Compound	Symmetry	Case	Method	Remark	Result	measured
Hf₂Nb₂CN₃	P3̄m1	-	GGA-PBEsol	-	bulk modulus B_0 292 GPa	-
Ge₃Si	P4̄m2	-	PBEsol on HSE06 bands + SOC	-	basal-plane electron mobility at 300 K 14190 cm²/(V s); mean transverse electron mobility (⊥ to the loading axis, 300 K) 14190 cm²/(V s); μ_h in the basal plane at 300 K 1664 cm²/(V s); μ_p (⊥ stress, avg., 300 K) 1664 cm²/(V s)	Si0.25Ge0.75 (alloy, Fd-3m): electron mobility 370 cm²/(V s) (2.9e+16 carriers per cm³)
GaAl₄PAs₄	Imm2	-	r²SCAN	-	lattice parameter a 3.986 Å; unit-cell parameter b 19.92 Å; unit-cell edge length c 5.630 Å; crystallographic density D_x 3.776 g/cm³; mean nearest-neighbour (NN) spacing 2.422 Å; minimum first-shell distance around Ga 2.402 Å	-
RbPt₂Se₃	R3̄m	-	r²SCAN	doubtful	average electronic part of the relative permittivity 8.460; static refractive index n(0) averaged over directions 2.909	-
RbAgCdTe₂	I4̄m2	-	PET-MAD-S 1.6+D3(BJ) (machine-learned potential)	-	elastic tensor component C44 7.68 GPa; Poisson's ratio ν_H in the Hill approximation 0.333; isotropic aggregate V_P 2.497 km/s; S-wave velocity of the polycrystalline material 1.250 km/s; Θ_D (elastic) 132.4 K	-
W₃B₂	P4/mbm	-	HSE	-	formation energy -0.28 eV per atom	-
SrAg2Au2	I4/mmm	-	WC	-	formation energy -0.34 eV per atom	-
Cu₂InGaSe₂S₂	Fmm2	uniaxial strain ∥ [010]: -1.5%	SevenNet-0 (machine-learned potential)	-	softest optical mode frequency at q = 0 (negative if unstable) 56.43 1/cm	-
D019 Fe₃Sn	P6₃/mmc	uniaxial strain ∥ [11̄00]: +0.5%	r²SCAN	-	magnetic moment per atom 2.00 μB per atom	Fe3Sn (P63/mmc): net moment 1.7 μB/atom (at 2 K, by SQUID magnetometry, on a single crystal)
CdMg₂SeTe₂	I4̄m2	-	r²SCAN	without LO-TO splitting	highest phonon wavenumber at q = 0 (without LO–TO splitting) 282 1/cm	-
Nb₄AsP₃	Pmm2	-4.5% isotropic strain within the (001) plane	PET-MAD-S 1.6 (machine-learned potential)	without LO-TO splitting	highest phonon wavenumber at q = 0 (without LO–TO splitting) 408 1/cm	-
Mg₃ZnSi₂O₈	Cm	-	HSE06+BSE	-	binding energy E_bind of the lowest momentum-direct exciton 0.672 eV; refractive index at λ = 589 nm from the Bethe–Salpeter equation 1.852	-
Ga₂AlBN₄	P3m1	-	HSE	-	bulk modulus B_0 225 GPa	-
Ti₃GaC	Pm3̄m	-	PET-OMat-S (machine-learned potential)	-	bulk modulus B_0 149 GPa	-
TaPd₆Sn	P4/mmm	-	GGA-PBEsol	-	average DOS within approximately ±0.2 eV of the Fermi level 0.461 states/eV per atom; isotropic shear modulus μ (Hill approximation) 80.98 GPa; E_Hill 214.1 GPa; elastic tensor component C11 291.2 GPa; elastic tensor component C12 159.8 GPa; elastic tensor component C13 156.5 GPa	-
SrAu₂In	R3̄m	-	GGA-PBEsol	-	average DOS within approximately ±0.2 eV of the Fermi level 0.435 states/eV per atom; avg. Fermi velocity v_F 8.858 10⁵ m/s; isotropic shear modulus μ (Hill approximation) 23.14 GPa; E_Hill 60.43 GPa; elastic tensor component C11 118.1 GPa; elastic tensor component C12 61.49 GPa	-
Cd₂Zn₃Se₂Te₃	R3m	-	Stillinger-Weber (force field)	-	isotropic shear modulus μ (Hill approximation) 24.67 GPa; E_Hill 64.37 GPa; elastic tensor component C11 85.35 GPa; elastic tensor component C12 37.46 GPa; elastic tensor component C13 37.31 GPa; elastic tensor component C33 100.8 GPa	-
Co₃Zn	P4/mmm	-	GGA-PBEsol	-	isotropic aggregate V_P 5.810 km/s; S-wave velocity of the polycrystalline material 3.053 km/s; Θ_D (elastic) 457.5 K	-
WRh₃	P6₃/mmc	-	r²SCAN	-	softest optical mode frequency at q = 0 (negative if unstable) 104.2 1/cm	-
MgZr₂Zn	P4mm	-	GGA-PBEsol	-	Θ_D (elastic) 315.3 K	-
MnCo₂Al₄	R3̄m	-	HSE	not the ground state	magnetic moment per atom 0.50 μB per atom	-
AgCo₂Al₃	P4/mmm	-	MS-B86bl	-	formation energy -0.45 eV per atom	-
CaAl2Si2-type BaMg₂As₂	-	-	WC	doubtful: it includes the strain energy of another functional's geometry	relative energy E_rel (reference: I4/mmm structure) -33.35 meV per atom	-
Mo₃Ge₄Si₂	C222	keeping the Ta₃Ge₄Si₂ lattice	HSE	-	computed bandgap 0.32 eV	-
MoCu₂Au₂	P3̄m1	-	OFR2	-	formation energy 0.17 eV per atom	-
AlSiS3	P-31m	-	HSE06+D3	-	computed bandgap 3.31 eV	-
CsClF₆	R3̄m	-	DD-RSH-CAM	-	computed smallest direct gap 7.125 eV	-
α-PbO₂	Pbcn	uniaxial strain ∥ [100]: -1%	GGA-PBEsol	without LO-TO splitting	highest phonon wavenumber at q = 0 (without LO–TO splitting) 600 1/cm	unstrained PbO2 (P42/mnm): highest zone-centre phonon 653 cm⁻¹ (Raman)
half-Heusler ScPtSn	-	-	RPA@r²SCAN	-	formation energy -1.04 eV per atom	-
wolframite-type NiMoO₄	P2/c	-	optB88-vdW	not the ground state	magnetic moment per atom 0.33 μB per atom	-
Ga₃AlP₄	Amm2	-	r²SCAN	-	volume 20.3 Å³/atom	-
Ge3SSeTe	Cm	-	HSE	-	computed smallest direct gap 0.655 eV	-